Ba2SbNbO6 (Pmm2) was studied in r²SCAN+rVV10 (remark: doubtful: it includes the strain energy of another functional's geometry), where its enthalpy of formation equals -2.67 eV per atom. Te2MoO9 (Cmmm) was studied in PBEsol (remark: doubtful), where its reciprocal of the direction-averaged inverse hole effective mass equals 1.556 mₑ. LiNbO3-type MgSiO3 (biaxially strained by -1.2% in the (0001) plane) was studied in PBE (remark: without LO-TO splitting), where its top zone-centre optical mode equals 827 1/cm. In experiments on unstrained MgSiO3 (R-3), the highest zone-centre phonon is 802 cm⁻¹ (powder, 293 K, Raman spectroscopy). Mo2RuCu (P4mm) was studied in PET-OMat-S (machine-learned potential), where its minimum optical phonon frequency ω_min at the Γ point (imaginary modes negative) equals 70.17 1/cm. GeSi5N8 (Pm) (biaxially strained by -0.75% in the (100) plane) was studied in MACE-MPA-0 (machine-learned potential), where its total energy per atom referenced to zero strain equals 1.707 meV/atom and its mean biaxial stress (tension positive) equals -3.389 GPa. Within RPBE, wurtzite LiF (biaxially strained by +1% in the (11-20) plane) is found to have a calculated lowest direct bandgap of 7.993 eV. Experimentally, unstrained LiF (Fm-3m) has a band gap of 13.6 eV (direct, at zone centre). Sn5Si9 (R3m) (cell parameters taken from Ge5Si9) was studied in rSCAN, where its density of states within about 0.4 eV of the Fermi energy equals 0.088 states/eV per atom. Within r2SCAN, Li2YInO4 (I-4m2) is found to have an enthalpy of formation of -2.53 eV per atom. Mn3Fe3Co2 (P-4m2) was studied in LDA, where its net magnetic moment μ equals 1.77 μ_B/atom. rock-salt LiCl (Fm-3m) (at p = 12 GPa) was studied in r2SCAN, where its atomic volume equals 13.4 Å3/atom. Experimentally, LiCl (Fm-3m) at ambient pressure has a volume of 17.00 Å³/atom (diffraction). Mg2Zn2SSe3 (P3m1) (biaxially strained by -1% in the (0001) plane) was studied in PBE0@PBE, where its calculated lowest direct bandgap equals 3.662 eV. Within LDA, CsCl-type CsAu (Pm-3m) (at 2 GPa) is found to have a reciprocal of the direction-averaged inverse hole effective mass of 0.135 mₑ. Within PBE, Cu3Au-type Pt3Ni is found to have a density of states within about 0.2 eV of the Fermi energy of 1.675 states/eV per atom, a degree of spin polarisation around EF of -44.61 %, a GH of 86.66 GPa, a Young's modulus E in the Hill approximation of 233.2 GPa, an elastic tensor component C11 of 326.4 GPa and an elastic tensor component C12 of 213.5 GPa. Within revPBE, FeCo2Te4 (C2/m) is found to have a density of states within about 0.2 eV of the Fermi energy of 0.732 states/eV per atom, a degree of spin polarisation around EF of -21.38 % and a highest spin magnetic moment among all atomic sites of 1.555 μB. Within PBEsol, Be (P6_3/mmc) is found to have a calculated density of 1.905 g/cm³, an average distance from each atom to its closest neighbor of 2.208 Å, a lattice constant a of 2.255 Å, a lattice parameter c of 3.567 Å and a mean distance between the beryllium site and the 12 closest atoms of 2.232 Å. As measured, it has a density of 1.86 g/cm³ (hcp) and a = 2.28, c = 3.57 Å (hexagonal close packing). fluorite-type SrCl2 (Fm-3m) was studied in PBEsol, where its total (electronic + ionic) dielectric constant equals 7.8. Experimentally, it has a static permittivity of 9.19 (298 K). Within PBE, HfNbVTiO8 (Pmmm) (remark: doubtful: it includes the strain energy of another functional's geometry) is found to have an enthalpy of formation of -2.86 eV per atom. Within PET-OMat-S (machine-learned potential), KInSe2 (I-42d) (biaxially strained by -2% in the (001) plane) is found to have a total energy per atom referenced to zero strain of 2.641 meV/atom and a mean biaxial stress (tension positive) of -0.555 GPa. Ni2Ga (P6_3/mmc) was studied in SCAN, where its calculated bandgap equals 0.00 eV. BaSrSb4O12 (P2/m) ((001) biaxial strain, ε∥ = -2.25%, ε⊥ = 0) was studied in PBE, where its total energy per atom referenced to zero strain equals 16.13 meV/atom and its mean biaxial stress (tension positive) equals -7.267 GPa. Within HSE06, BaSrW2O8 (I-4) is found to have a calculated bandgap of 5.91 eV. In2Ga2S3Se (P3m1) (biaxially strained by +1% in the (0001) plane) was studied in HSE06@PBE, where its calculated lowest direct bandgap equals 1.392 eV. InSn3 (Fm-3m) was studied in PBEsol, where its atomic volume equals 26.3 Å3/atom. FeCo2Ni (P-6m2) was studied in PBEsol, where its atomic volume equals 10.6 Å3/atom. Within r2SCAN, CdHgZn2S4 (P3m1) (P3m1 ordered phase, 40% dissimilar pairs) is found to have a lattice constant a of 3.968 Å, a lattice parameter c of 13.22 Å, a calculated density of 5.270 g/cm³ and an average distance from each atom to its closest neighbor of 2.390 Å. Ni (Fm-3m) was studied in LDA (remark: doubtful: it includes the strain energy of another functional's geometry), where its energy relative to bcc equals -110.9 meV/atom. monoclinic HfO2 (P2_1/c) was studied in PBE0, where its calculated lowest direct bandgap equals 6.518 eV. Experimentally, it has a smallest direct gap of 5.61 eV (monoclinic, powder, 300 K, diffuse reflectance). Zr3GeO8 (Immm) ([010] axis strained uniaxially by +2%) was studied in PBE0@PBE, where its calculated lowest direct bandgap equals 4.580 eV. Within PBE, Cs2AgAlH6 (Fm-3m) is found to have a calculated bandgap of 0.00 eV. Within PBEsol, InGaPAs (P3m1) ([0001] axis strained uniaxially by +0.75%) is found to have a total energy per atom referenced to zero strain of 0.494 meV/atom and a longitudinal stress in uniaxial tension (+) or compression (−) of 0.970 GPa. Within r2SCAN, WTi2VSe8 (Cmm2) is found to have a density of states within about 0.4 eV of the Fermi energy of 0.502 states/eV per atom, a degree of spin polarisation around EF of 53.10 % and a highest spin magnetic moment among all atomic sites of 1.922 μB. Within PBEsol, Ca3Mn2O7 (Cmcm) ((001) biaxial strain, ε∥ = -3.6%, ε⊥ = 0) is found to have an average distance from each atom to its closest neighbor of 1.925 Å, a smallest first-neighbour distance of manganese of 1.830 Å and a largest Mn–ligand distance in the first coordination shell of 1.852 Å.